DFT results

With vdW-DF-cx, we obtain for MgGeO2 (space group P4mm) a calculated minimum direct band gap of 2.025 eV.
Calculations on Cs6ZnSnS6 (space group Cm) (-2.4% biaxial strain in the (100) plane) with PET-MAD-S 1.6 (machine-learned potential) yield an average volume per atom of 36 Å³ per atom.
With r2SCAN+D3(BJ), we obtain for Janus SnSSe a directional harmonic mean hole mass ⟨1/mh*⟩⁻¹ of 0.669 m_e.
With PET-OMat-S (machine-learned potential), we obtain for NiCuSrAs₂ (space group I4̄m2, No. 119) ((110)-plane biaxial strain: +2.25%) an average volume per atom of 19 Å³ per atom.
Calculations on InPdLi₂ (space group F4̄3m, No. 216) (under uniaxial strain of +0.75% in the [111] direction) with DFT-PBE yield an electronic density of states near the Fermi level (within about 0.2 eV) of 0.369 states/eV per atom and a mean carrier speed at the Fermi energy of 8.875 10⁵ m/s.
With DFT-PBE, we obtain for CdZnSSe (space group Pmm2) (+1.6% uniaxial strain along [001]) a total energy per atom referenced to zero strain of 0.715 meV atom⁻¹ and a uniaxial stress (tension positive) of 0.632 GPa.
With DFT-PBEsol, we obtain for NiSi (space group Pmmn, No. 59) (under uniaxial strain of -1.2% in the [010] direction) (remark: without LO-TO splitting) a highest-frequency Γ mode without LO–TO splitting of 417 cm⁻¹. Measurements on NiSi (Pnma) find a highest zone-centre phonon of 398 cm⁻¹ (film, Raman scattering at room temperature).
With DFT-PBEsol, we obtain for W₂ScCuO₈ (space group P2, No. 3) (remark: doubtful) a directional harmonic mean hole mass ⟨1/mh*⟩⁻¹ of 2.131 m_e.
Calculations on RhCoRu₂ (space group Pmm2, No. 25) with DFT (LDA) (remark: not the ground state; doubtful: it includes the strain energy of another functional's geometry) yield a ΔEf of 0.1 eV atom⁻¹.
With DFT-PBEsol, we obtain for NbTiGe₂Si₂ (space group C2, No. 5) (under uniaxial strain of +1% in the [100] direction) an electronic density of states near the Fermi level (within about 0.2 eV) of 0.277 states/eV per atom, a total energy per atom referenced to zero strain of 1.327 meV atom⁻¹ and a uniaxial stress (tension positive) of 2.891 GPa.
Calculations on Ta2ReRu (space group Fm-3m) with MS2 yield an average volume per atom of 16 Å³ per atom.
Calculations on ordered PtSi₀.₂₅Ge₀.₇₅ (space group Pm, No. 6) ((001)-plane biaxial strain: -2.4%) with DFT-PBEsol yield an electronic density of states near the Fermi level (within about 0.2 eV) of 0.479 states/eV per atom.
Calculations on ZnGeN₂ (space group R3̄m, No. 166) with DFT-PBEsol (remark: doubtful) yield a static dielectric constant κ of 58.
With PBE+D3(BJ), we obtain for W2TiReS8 (space group P3m1) (+1% uniaxial strain along [11-20]) (remark: doubtful) an electronic density of states near the Fermi level (within about 0.4 eV) of 0.296 states/eV per atom, a near-EF spin polarization of 12.58 % and a largest single-site spin moment (m_max) of 0.315 μ_B.
With PET-OMat-S+D3(BJ) (machine-learned potential), we obtain for 2H-WSe₂ ((0001)-plane biaxial strain: -1.2%) a softest optical mode frequency at q = 0 (negative if unstable) of 21.90 cm⁻¹.
Calculations on Ti3Mo5CN7 (space group Cm) (+1.2% biaxial strain in the (010) plane) with DFT-PBE yield an average volume per atom of 10 Å³ per atom.
With SevenNet-0 (machine-learned potential), we obtain for AgCo₂Li₃O₆ (space group C2/m, No. 12) a modulus of rigidity (Hill average) of 28.35 GPa and a Hill-averaged Young's modulus of 76.48 GPa.
Calculations on MnBaO₃ (space group P6₃mc, No. 186) ((0001)-plane biaxial strain: +1.5%) with DFT-PBEsol yield a net magnetic moment μ of 0.6 μB/atom.
Calculations on CrMgO₂ (space group R3̄m, No. 166) with DFT-PBEsol (remark: not the ground state) yield a mean carrier speed at the Fermi energy of 2.427 10⁵ m/s and a largest single-site spin moment (m_max) of 2.065 μ_B.
With DFT-PBEsol, we obtain for ordered Ge₀.₈₇₅Si₀.₁₂₅ (space group P3m1, No. 156) (under uniaxial strain of -0.75% in the [112̄0] direction) an average Poisson strain of 0.149 %.
With DFT-PBE, we obtain for Al₂Sc₅N₇ (space group R3̄m, No. 166) (under uniaxial strain of -1% in the [0001] direction) (remark: doubtful: the gap is so narrow that the bands may be inverted) a directional harmonic mean hole mass ⟨1/mh*⟩⁻¹ of 0.416 m_e.
Calculations on HgVZr (space group I4mm, No. 107) with DFT-PBEsol yield an average volume per atom of 18 Å³ per atom.
Calculations on Ta₂HfC₃ (space group P3̄m1, No. 164) ((0001)-plane biaxial strain: -1.2%) with DFT-PBE yield a strain perpendicular to the (0001) plane of 0.824 %.
Calculations on RuCoSi₂ (space group P4mm, No. 99) with DFT-PBE yield an average volume per atom of 12 Å³ per atom.
Calculations on rock-salt MgS (space group Fm-3m) (+5.4% shear strain between [001] and [110]) with DFT-PBE yield a me* of 0.35 m_e.
With DFT-PBEsol, we obtain for wurtzite GaAs (under uniaxial strain of -0.8% in the [11̄00] direction) a total energy per atom referenced to zero strain of 0.537 meV atom⁻¹ and a uniaxial stress (tension positive) of -0.894 GPa.
With SCAN, we obtain for In₆N₅P (space group P3m1, No. 156) an electronic density of states near the Fermi level (within about 0.4 eV) of 0.060 states/eV per atom.
Calculations on IrSb₃ (space group Im3̄, No. 204) with HSEsol yield a calculated band-gap energy of 0.7 eV.
With DFT-PBEsol, we obtain for CaBrCl (space group P2/m, No. 10) a directional harmonic mean hole mass ⟨1/mh*⟩⁻¹ of 2.053 m_e.
With DFT-PBE, we obtain for In3ScAl2N6 (space group P31m) (-2.4% uniaxial strain along [11-20], other dimensions held) (remark: doubtful) a static dielectric constant κ of 12.
With r2SCAN+D3(BJ), we obtain for beta-InI₃ ((001)-plane biaxial strain: +1.5%) a distance from In to its farthest first-shell neighbor of 2.865 Å and a strain perpendicular to the (001) plane of -1.491 %.
Calculations on Tl₂TeCl₆ (space group Fm3̄m, No. 225) (under uniaxial strain of +2% in the [001] direction) with DFT (LDA) (remark: doubtful) yield a directional harmonic mean hole mass ⟨1/mh*⟩⁻¹ of 3.334 m_e.